Calculated properties

Crystal  Symmetry  Case  lab value  Method  Theoretical electronic band gap [eV]
post-perovskite calcium iridate  -  +0.5% biaxial strain parallel to (001)  unstrained CaIrO3 (post-perovskite, Cmcm): band gap 0.34 eV (resistivity)  PBE  0.0
trigonal Ba₃SrNb₂O₉  P3̄m1  +6.75% [11̄00]/[112̄0] shear strain  -  HSE06@PBE  4.7
cubic SrTiO3  Pm-3m  on the lattice of BaTiO3  unstrained SrTiO3 (Pm-3m): band gap 3.2 eV (powder, photoelectrochemical photocurrent spectrum)  GW (G₀W₀@PBE)  3.1
orthorhombic palladium monosilicide  -  +2.4% biaxial strain in (010), no Poisson relaxation  unstrained PdSi (B31, Pnma): band gap 0 eV (a metal, no gap)  PBEsol  0.0
HfTi4S3Se7  P3m1  -  -  r2SCAN  0.0
orthorhombic TiTaSiGe  Pmm2  -  -  PBEsol  0.0
hexagonal scandium mononitride (ScN)  P6₃/mmc  +3.38% [0001]/[11̄00] shear strain  unstrained ScN (Fm-3m): band gap 0.9 eV  HSE06  1.4
wurtzite aluminium antimonide  P6₃mc  -  AlSb (sphalerite, F-43m): band gap 1.58 eV (300 K, indirect)  PBE0@PBE  2.2